DFT results

GGA-PBEsol run on Rb2SCl4 [I4/mmm] (remark: without LO-TO splitting) finished: maximum zone-center phonon frequency (no LO-TO splitting) = 264 cm-1
MACE-MPA-0 (machine-learned potential) run on MgSi2O5 [Cmcm] (remark: without LO-TO splitting) finished: maximum zone-center phonon frequency (no LO-TO splitting) = 885 cm-1
MACE-MPA-0 (machine-learned potential) run on Ba2Mo2CO5 [P4/mmm] (remark: without LO-TO splitting) finished: maximum zone-center phonon frequency (no LO-TO splitting) = 578 cm-1
r²SCAN+D3(BJ) run on C5H4Br2OS2 [C2/c] (remark: without LO-TO splitting) finished: maximum zone-center phonon frequency (no LO-TO splitting) = 3196 cm-1
GGA-PBEsol run on ThFe2Si2 [I4/mmm], uniaxial strain ε = -2.4% along [100] (remark: without LO-TO splitting) finished: maximum zone-center phonon frequency (no LO-TO splitting) = 437 cm-1
BEEF-vdW run on Co2InGe [Fm-3m] (remark: without LO-TO splitting) finished: maximum zone-center phonon frequency (no LO-TO splitting) = 202 cm-1
GGA-PBEsol run on ZnHgSe2 [P-4m2] (remark: without LO-TO splitting) finished: maximum zone-center phonon frequency (no LO-TO splitting) = 208 cm-1
GGA-PBEsol run on Ca6Bi2O [Fm-3m] (remark: without LO-TO splitting) finished: maximum zone-center phonon frequency (no LO-TO splitting) = 278 cm-1
r²SCAN run on LiTaOsSn [F-43m] (remark: without LO-TO splitting) finished: maximum zone-center phonon frequency (no LO-TO splitting) = 415 cm-1
PET-OMat-S (machine-learned potential) run on Pt2AgCu3 [P4/mmm] (remark: without LO-TO splitting) finished: maximum zone-center phonon frequency (no LO-TO splitting) = 218 cm-1
r²SCAN run on LaNbB4 [P6/mmm] (remark: without LO-TO splitting) finished: maximum zone-center phonon frequency (no LO-TO splitting) = 749 cm-1
GGA-PBEsol run on VCr2GaB4 [Pmmm] (remark: without LO-TO splitting) finished: maximum zone-center phonon frequency (no LO-TO splitting) = 927 cm-1
GGA-PBEsol run on PbHg5S2Te4 [P3m1] (remark: without LO-TO splitting) finished: maximum zone-center phonon frequency (no LO-TO splitting) = 243 cm-1
HSE06+D3 run on COS [R3m], at 0.5 GPa (remark: without LO-TO splitting) finished: maximum zone-center phonon frequency (no LO-TO splitting) = 2100 cm-1 [lab value: COS (R3m): highest zone-centre phonon = 2004 cm⁻¹ (film, 65 K, infrared transmission at normal incidence)]
PET-OMAD-S (machine-learned potential) run on Bi5CN4 [I4/m] (remark: without LO-TO splitting) finished: maximum zone-center phonon frequency (no LO-TO splitting) = 466 cm-1
EAM (force field) run on FePt4Pd4 [I4/mmm] (remark: without LO-TO splitting) finished: maximum zone-center phonon frequency (no LO-TO splitting) = 211 cm-1